At the revPBE level, the (010) surface of ZrTiSi2 in P21/m (3.7 Å film) shows an E_vac − E_F of 3.91 eV.

At the DFT-PBE level, a neutral Te vacancy (next to 2 In and 1 Sb) in a sheet of InSbTe3 (20-atom cell) (remark: doubtful) shows an E_vac − E_F of 4.56 eV.

At the DFT-PBE level, the (001) surface of C49 hafnium disilicide in No. 63 (film 9.1 angstroms in thickness) shows an E_vac − E_F of 4.47 eV. As measured, HfSi2 (Cmcm) has a work function of 4.51 eV (298 K).

According to DFT-PBE, the (10-10) surface of NiAs-type SnCu (film 10.6 angstroms in thickness) has an E_vac − E_F of 4.20 eV.

According to DFT-PBEsol, Pb substituting for In in a sheet of InTe (25% Pb) (remark: doubtful: the k-mesh, or the interpolation on it, may be too coarse) has an E_vac − E_F of 4.50 eV.

At the revTPSS level, the (0001) surface of t-tellurium (film 10.0 angstroms in thickness) (remark: doubtful) shows an E_vac − E_F of 4.48 eV. In the lab, Te (P3121) shows a work function of 4.7 eV (polycrystal, preferred literature value).

According to AM05, the (0001) surface of ScZn3 in No. 194 (film 8.8 angstroms in thickness) has an E_vac − E_F of 3.47 eV.

According to WC, a nanosheet of 2H-tantalum disulfide (2 layers thick) has an E_vac − E_F of 6.00 eV. As measured, TaS2 (P63/mmc) has a work function of 5.6 eV.

At the DFT-PBEsol level, the (0001) surface of Nb2WMo2 in R-3m (4.6 Å film) shows an E_vac − E_F of 3.67 eV.

At the DFT-PBE level, the (100) surface of Sr3Hg2 in No. 127 (film 4.6 angstroms in thickness) shows an E_vac − E_F of 2.72 eV.

At the DFT-PBE level, the (100) surface of TaVP2 in No. 44 (film 6.4 angstroms in thickness) shows an E_vac − E_F of 4.76 eV.

According to DFT-PBE, a nanosheet of In4TeS5 (remark: doubtful) has an E_vac − E_F of 5.79 eV.

At the DFT-PBEsol level, the (110) surface of RuCoAl2 in P4/mmm (4.1 Å film) shows an E_vac − E_F of 4.81 eV.

At the DFT-PBE level, the (0001) surface of Mn3Ir in P63/mmc (6.1 Å film) (remark: doubtful) shows an E_vac − E_F of 5.00 eV.

At the DFT-PBEsol level, the (001) surface of PtCo2Si6 in No. 71 (film 11.4 angstroms in thickness) shows an E_vac − E_F of 4.97 eV.

At the WC level, a thin film exposing the (010) face of TiGeSi (thickness t ≈ 9 Å (ordered-cell indices), Pd substitution at the outermost Ge sites) shows an E_vac − E_F of 4.29 eV.

At the DFT (LDA) level, the (110) surface of B1 scandium nitride (film 11.1 angstroms in thickness) shows an E_vac − E_F of 3.49 eV.

According to DFT-PBE, the (100) surface of ZrPtSi2 in No. 31 (film 8.1 angstroms in thickness) has an E_vac − E_F of 4.28 eV.

At the DFT-PBE level, the (11-20) surface of copper chromium disulfide in No. 160 (film 5.2 angstroms in thickness) shows an E_vac − E_F of 4.82 eV.

At the r2SCAN+rVV10 level, a nanosheet of vanadium disulfide in No. 164 (3 layers thick) shows an E_vac − E_F of 5.67 eV.

According to DFT-PBE, the (110) surface of IrRhZnGe in No. 216 (film 4.3 angstroms in thickness) has an E_vac − E_F of 4.76 eV.

According to DFT-PBEsol, a (10-10) film of Zn (about 12 Å thick) has an E_vac − E_F of 4.39 eV.

According to DFT-PBEsol, the (010) surface of TiPdSi2 in No. 11 (film 5.3 angstroms in thickness) has an E_vac − E_F of 4.43 eV.

At the DFT-PBEsol level, a thin film exposing the (11-20) face of PdAu (~7 Å thick ({110} of the parent cubic lattice), outermost Pd replaced by Pt) shows an E_vac − E_F of 5.20 eV.